With r2SCAN+rVV10, we obtain for Cs$_2$Hf$_3$Se$_6$(131) surface in C2/m a WF of 2.72 eV.

With r2SCAN+DMFT at 600 K with a fixed double counting, we obtain for FeIr$_3$ in Pm-3m (remark: with mostly assumed scattering) a thermoelectric power factor S²σ of the paramagnetic phase at 600 K from DMFT of 0.1 μW/(cm K²) and a κ$_e$(600 K) from paramagnetic DMFT of 121.6 W/(m·K).

Calculations on monoclinic Nb$_6$C$_5$ with r²SCAN yield a formation enthalpy of -0.70 eV/atom.

Calculations on ordered Mg$_{0.5}$Cd$_{0.5}$S in P-4m2 with r2SCAN+rVV10 yield a mean atomic volume of 23.7 Å³ per atom.

Calculations on α-MnMoO$_4$ (temperature: 300) with Boltzmann equation in PET-OMat, on a structure that the potential relaxed and DFT didn't yield a mean ratio of phonon linewidth to phonon frequency at 300 K from the Boltzmann equation with MLIP force constants of 7.95 %, a coherence fraction κ$_C$/κ$_L$ at 300 K (MLIP, BTE) of 32.78 %, a MLIP-BTE ratio of four-phonon to total scattering for heat-conducting modes at T = 300 K of 21.5 % and a κ-weighted median phonon MFP (MLIP, BTE, 300 K) of 12.4 nm.

With r²SCAN, we obtain for CaLu$_2$O$_4$ in Pnma a calculated density of 8.15 g/cc, a ΔE vs. competing phases of 35 meV per atom and a crystal binding energy relative to isolated atoms of 6.76 eV/atom. When it is measured, the density is 8.09 g/cm³ (CaFe2O4 type, single crystal, X-ray diffraction).

Calculations on NaGeSbO5 in C2/c with r2SCAN+rVV10 yield a mean atomic volume of 12.2 Å³ per atom. Experimentally, it has a volume of 12.40 Å³/atom (diffraction).

Calculations on MnFe$_3$Si$_4$(3-1-21) surface in R3 with r²SCAN yield a γ$_{surf}$ of 2.01 J m⁻².

Calculations on MgTeO4 in P21/c with HSE yield an ε$_∞$ of 3.48, a frequency of the softest optical mode at the Brillouin-zone center of 127 cm-1 and a maximum phonon frequency ω$_{max}$ at Γ (with NAC) of 853 cm-1.

With r2SCANh, we obtain for TiSn$_2$O$_4$ in P4$_2$/mbc an ε$_∞$ of 6.04, a frequency of the softest optical mode at the Brillouin-zone center of 49 cm-1 and a maximum phonon frequency ω$_{max}$ at Γ (with NAC) of 670 cm-1.

Calculations on Zr$_2$Ni$_6$Cu(011) surface in C2/m (treated as non-magnetic) with r²SCAN yield a WF of 4.20 eV.

Calculations on AgIn$_3$P$_2$Se$_2$ in P-4m2 with r²SCAN yield a formation enthalpy of -0.45 eV/atom.

Calculations on Sc$_3$AuO in I4/mcm with r²SCAN yield a calculated density of 6.97 g/cc, a ΔE vs. competing phases of -72 meV per atom, a crystal binding energy relative to isolated atoms of 5.46 eV/atom and a DOS at E$_F$ of 0.25 per eV per atom.

With r2SCAN+rVV10, we obtain for SrSb2O(BO3)2 in P63/m a net magnetization of 0.00 Bohr magnetons per atom.

Calculations on δ-Lu$_6$UO$_{12}$ (temperature: 900, carriers: electrons, doping: 19) with r²SCAN yield a longitudinal elastic constant supplied to AMSET of 239 GPa.

Calculations on ZnBe$_3$Te$_4$ in P-43m with r²SCAN yield a calculated density of 5.19 g/cc, a ΔE vs. competing phases of 17 meV per atom and a crystal binding energy relative to isolated atoms of 3.22 eV/atom.